Computed values

Formula & Space group & Case & Method & Remark & Result & experimental value \\
\hline
PtAs₂ & P3̄m1, no. 164 & - & optB86b-vdW & - & average DOS within approximately ±0.4 eV of the Fermi level 0.464 states/eV per atom & - \\
Fe₃GaC & Pm3̄m, no. 221 & no spin & LDA & - & average DOS within approximately ±0.4 eV of the Fermi level 1.339 states/eV per atom & - \\
SnGeSi & Pmm2, no. 25 & -1.5% uniaxial strain along [001] & GGA-PBE & - & average DOS within approximately ±0.4 eV of the Fermi level 0.089 states/eV per atom & - \\
Ti₂Cr₂AlN₃ & P6₃mc, no. 186 & -1.5% biaxial strain in the (0001) plane & optB88-vdW & - & average DOS within approximately ±0.4 eV of the Fermi level 0.501 states/eV per atom & - \\
PbSnCl6 & Pmma & - & rVV10 & doubtful & average DOS within approximately ±0.4 eV of the Fermi level 0.603 states/eV per atom & - \\
MnSb2Se4 & C2/m & no spin & rVV10 & - & average DOS within approximately ±0.4 eV of the Fermi level 1.049 states/eV per atom; E − EFM (FM-initialized reference) 1287 meV per Mn atom & - \\
VNbC₂ & R3̄m, no. 166 & - & GGA-PBEsol & - & average DOS within approximately ±0.4 eV of the Fermi level 0.439 states/eV per atom & - \\
W₄Mo₃N₇ & P6̄m2, no. 187 & P-6m2 order with 21% unlike pairs & GGA-PBEsol & - & average DOS within approximately ±0.4 eV of the Fermi level 0.535 states/eV per atom & - \\
Pb6O & P-31c & - & GGA-PBEsol & - & average DOS within approximately ±0.4 eV of the Fermi level 0.465 states/eV per atom & - \\
NbSSe & P6̄m2, no. 187 & -3% uniaxial strain along [0001] & PBE+D3(BJ) & doubtful & average DOS within approximately ±0.4 eV of the Fermi level 0.696 states/eV per atom & - \\
HfWO₄ & Pc, no. 7 & +1.6% biaxial strain in the (010) plane, other dimensions held & GGA-PBE & - & average DOS within approximately ±0.4 eV of the Fermi level 0.391 states/eV per atom; E_strain 8.509 meV atom⁻¹; half-trace of the in-plane stress tensor (compression negative) 7.780 GPa & - \\
Ag₅LiF₆ & P3̄m1, no. 164 & -2% biaxial strain in the (0001) plane & PBE+D4 & - & average DOS within approximately ±0.4 eV of the Fermi level 0.071 states/eV per atom & - \\
ThCr2Si2-type LaCo₂P₂ & - & spins alternating (001) planes & r²SCAN & - & average DOS within approximately ±0.4 eV of the Fermi level 0.644 states/eV per atom; largest local magnetic moment (spin contribution) 0.507 μ_B & LaCo2P2 (tetragonal ThCr2Si2-type, I4/mmm): ordered moment = 0.44 μB (for Co, neutron powder diffraction) \\
Si8C7Ge & Pm & -0.75% uniaxial strain along [010] & GGA-PBEsol & - & average DOS within approximately ±0.4 eV of the Fermi level 0.089 states/eV per atom; E_strain 0.753 meV atom⁻¹; uniaxial stress (tension positive) -2.641 GPa & - \\
V₂WMoTe₈ & P6̄m2, no. 187 & - & rev-vdW-DF2 & - & average DOS within approximately ±0.4 eV of the Fermi level 0.368 states/eV per atom; spin polarization P close to the Fermi level -17.85 %; largest local magnetic moment (spin contribution) 0.849 μ_B & - \\
WMo₃Se₃Te₅ & Pm, no. 6 & +3% biaxial strain in the (001) plane & GGA-PBE & - & average DOS within approximately ±0.4 eV of the Fermi level 0.363 states/eV per atom & - \\
MgAl₂ & Cmcm, no. 63 & - & GGA-PBEsol & - & average DOS within approximately ±0.4 eV of the Fermi level 0.404 states/eV per atom & - \\
SnSi₂ & C2/m, no. 12 & +2% uniaxial strain along [001], other dimensions held & GGA-PBEsol & - & average DOS within approximately ±0.4 eV of the Fermi level 0.168 states/eV per atom; E_strain 3.522 meV atom⁻¹; uniaxial stress (tension positive) 2.324 GPa & - \\
La-123 (Ba₂LaCu₃O₇) & - & +3% biaxial strain in the (001) plane, other dimensions held & GGA-PBEsol & doubtful & average DOS within approximately ±0.4 eV of the Fermi level 0.459 states/eV per atom & - \\
Ni₆MoSi₆ & P6/mmm, no. 191 & - & revPBE & doubtful & average DOS within approximately ±0.4 eV of the Fermi level 0.434 states/eV per atom & - \\
ordered Zr₀.₂₅Ti₀.₇₅Se₂ & P4̄m2, no. 115 & +2% biaxial strain in the (100) plane & MS2 & - & average DOS within approximately ±0.4 eV of the Fermi level 0.298 states/eV per atom & - \\
InAl₅N₃As₃ & P3m1, no. 156 & at 6 GPa & PBE+D3(BJ) & - & average DOS within approximately ±0.4 eV of the Fermi level 0.235 states/eV per atom & - \\
Ga₂NP & Cm, no. 8 & +1% uniaxial strain along [100] & GGA-PBEsol & - & average DOS within approximately ±0.4 eV of the Fermi level 0.023 states/eV per atom; E_strain 0.797 meV atom⁻¹; uniaxial stress (tension positive) 1.717 GPa & - \\
TiTaC₂ & Fd3̄m, no. 227 & - & GGA-PBE & - & average DOS within approximately ±0.4 eV of the Fermi level 0.291 states/eV per atom & - \\
TiRu₃O₈ & Immm, no. 71 & +1.6% biaxial strain in the (001) plane & r²SCAN & - & average DOS within approximately ±0.4 eV of the Fermi level 0.656 states/eV per atom; half-trace of the in-plane stress tensor (compression negative) 9.031 GPa & - \\
kagome LuMn6Sn6 & P6/mmm & - & r²SCAN & - & average DOS within approximately ±0.4 eV of the Fermi level 0.675 states/eV per atom; spin polarization P close to the Fermi level -33.51 %; largest local magnetic moment (spin contribution) 3.182 μ_B & ordered moment = 2.15 μB (for Mn, roughly, at 2 K, by neutron diffraction) \\
Ru₄Pt₂NiAl₇ & P4mm, no. 99 & -2.4% uniaxial strain along [110], other dimensions held & r²SCAN & - & average DOS within approximately ±0.4 eV of the Fermi level 0.409 states/eV per atom; uniaxial stress (tension positive) -9.713 GPa & - \\
NbW₂MoSe₈ & Imm2, no. 44 & +2.25% biaxial strain in the (010) plane & optB88-vdW & doubtful & average DOS within approximately ±0.4 eV of the Fermi level 0.273 states/eV per atom & - \\
HfTiSi3Ge & Cm & - & WC & - & average DOS within approximately ±0.4 eV of the Fermi level 0.316 states/eV per atom & - \\
TaTiGe2 & Pmmn & on the lattice of HfTiGe2 & GGA-PBEsol & - & average DOS within approximately ±0.4 eV of the Fermi level 0.525 states/eV per atom & - \\
rhombohedral Sb & - & - & revPBE & doubtful & average DOS within approximately ±0.4 eV of the Fermi level 0.180 states/eV per atom & - \\
MgAu4S6 & R-3m & - & GGA-PBE & - & average DOS within approximately ±0.4 eV of the Fermi level 0.425 states/eV per atom & - \\